| formula | symmetry | system | measured | functional | remark | result |
|---|---|---|---|---|---|---|
| AuAgTe4 | P2/c | +0.75% uniaxial strain along [010] | unstrained AuAgTe4 (P2/c): volume = 27.76 Å³/atom (diffraction) | PET-OMAD-S+D3(BJ) (machine-learned potential) | doubtful: it relaxed to a cell whose proportions differ from the given one's by over 8% | cell volume per atom 24.4 Å3/atom |
| InAuO | Cmme | - | - | PBE | - | cell volume per atom 21.5 Å3/atom |
| GaY3N4 | P-43m | - | - | HSE06 | - | theoretical direct band gap 1.479 eV |
| AlInN2 | R-3m | - | - | PBE | doubtful | hole effective mass m_h* harmonically averaged over directions 0.652 mₑ |
| A15 V3Pt | - | - | volume = 13.89 Å³/atom (diffraction) | PBEsol | - | cell volume per atom 13.4 Å3/atom |
| ordered GaSe0.5S0.5 | - | free-standing 2D crystal | - | PBE | doubtful | electron affinity (EA) 3.86 eV |
| SnGeSb2Te5 | Cm | - | - | PBEsol | - | cell volume per atom 31.1 Å3/atom |
| MoPt2Si3 | Pmc21 | - | - | PBE | - | DOS near E_F (about ±0.4 eV) 0.227 states/eV per atom |